Co2SbAsS2 (P21) by PBEsol -> hole effective mass m_h* harmonically averaged over directions 0.549 m₀, Hill-averaged shear modulus G_H 102.5 GPa, modulus of elasticity (Hill average) 249.4 GPa, largest normal-mode wavenumber at the simulation cell's Brillouin-zone center 387.2 cm^-1, ΔE_mix vs. Pca21 CoAsS and Pca21 CoSbS 22.14 meV/atom, Poisson's ratio (Hill) 0.216
CaZn3O4 (Amm2) by PBEsol -> θ_D^el 321.7 K
NiRh3Zr8 (P422) by r²SCAN -> density of electronic states g(E) within roughly 0.4 eV on either side of the Fermi level 1.179 states/eV per atom, largest normal-mode wavenumber at the simulation cell's Brillouin-zone center 215.6 cm^-1, ΔE_mix vs. I4/mcm RhZr2 and I4/mcm NiZr2 -3.147 meV/atom
TlGaSSe (C2/m) by rVV10 (remark: doubtful: the gap is so narrow that the bands may be crossed or inverted) -> computed band-gap energy 0.1 eV
anti-Ruddlesden-Popper Na4OI2 by r²SCAN -> computed band-gap energy 3.0 eV
silicon dioxide (C2) by r²SCAN+D3(BJ)-ATM -> computed band-gap energy 6.4 eV; vs experiment: SiO2 (phase not stated): band gap = 9.0 eV (indirect)
ordered In0.5Ga0.5I3 (C2) by PET-MAD-S 1.6+D3(BJ) (machine-learned potential) -> ΔH_f -0.8 eV atom⁻¹
K2FeGeTe4 (I-42m) by LDA -> total magnetic moment per atom 0.5 Bohr magnetons per atom
GaAlB2As4 (Cm), on the lattice of GaAlB2P4 by HSE06 -> computed minimum direct band gap 1.377 eV
ordered MgGe2TeS0.5Se1.5 (Cm) by PBEsol -> ΔH_f -0.5 eV atom⁻¹
Ga2AlAsS3 (Cm) by TASK -> hole effective mass m_h* harmonically averaged over directions 0.582 m₀
TiVS2Te2 (P-6m2) by vdW-DF-C09 -> total magnetic moment per atom 0.1 Bohr magnetons per atom
Ti3N (R-3c) by GFN1-xTB (tight binding) (remark: without LO-TO splitting) -> highest phonon wavenumber at q = 0 (without LO–TO splitting) 335 cm^-1
sodium chromium hydride (Na3CrH6) (R-3) by r²SCAN (remark: without LO-TO splitting) -> highest phonon wavenumber at q = 0 (without LO–TO splitting) 1669 cm^-1
C40 tantalum disilicide (P6222), at p = 10 GPa by rVV10 -> average volume per atom 14 Å³ per atom; vs experiment: TaSi2 (P6422) at ambient pressure: volume = 14.47 Å³/atom (diffraction)
Sc4Ir2Au intermetallic (R-3m) by HSE06 -> density of electronic states g(E) within roughly 0.2 eV on either side of the Fermi level 0.403 states/eV per atom